Q: What does PBEsol give for triclinic MgZnHg2O4 (P-1, no. 2)?
A: The formation energy from the elements is -1.19 eV per atom.

Task: estimate the HSE06 result for orthorhombic Sc2Rh2Zn (Immm, no. 71) (remark: doubtful: it includes the strain energy of another functional's geometry).
Answer: formation energy from the elements -0.94 eV per atom

Task: estimate the LDA result for Cs2Ag2HfSeS3 (P1) (remark: doubtful: it includes the strain energy of another functional's geometry).
Answer: formation energy from the elements -1.08 eV per atom

Task: estimate the PBEsol result for Ba3SrAu2O4I2 (Cm).
Answer: formation energy from the elements -1.97 eV per atom

Task: estimate the PET-OMAD-S (machine-learned potential) result for monoclinic Au3AlRh2S6 (C2/m, no. 12).
Answer: formation energy from the elements -0.54 eV per atom

Task: estimate the PBEsol result for NbOIBr (P1) (remark: doubtful: it includes the strain energy of another functional's geometry).
Answer: formation energy from the elements -1.59 eV per atom

Task: estimate the PBEsol result for Au3Cu2Sn (R32).
Answer: formation energy from the elements 0.05 eV per atom

Q: What does LDA give for rhombohedral V2AlC (R3m, no. 160) (remark: doubtful: it includes the strain energy of another functional's geometry)?
A: The formation energy from the elements is -0.58 eV per atom.
As measured, V2AlC (P63/mmc) has a formation enthalpy of -188.3 kJ/mol (298 K, from measured equilibrium temperature).

Q: What does r²SCAN+rVV10 give for orthorhombic Co4In3Ge (Pmmm, no. 47) (remark: doubtful: it includes the strain energy of another functional's geometry)?
A: The formation energy from the elements is 0.13 eV per atom.

Q: What does MS0 give for VSnS3Se (Pm) (remark: doubtful: it includes the strain energy of another functional's geometry)?
A: The formation energy from the elements is -0.57 eV per atom.

Task: estimate the HSE06 result for MgLu3N (Pm-3m).
Answer: formation energy from the elements -0.76 eV per atom

Task: estimate the PET-OMat-S (machine-learned potential) result for tetragonal PbAl2S4 (I422, no. 97).
Answer: formation energy from the elements -0.94 eV per atom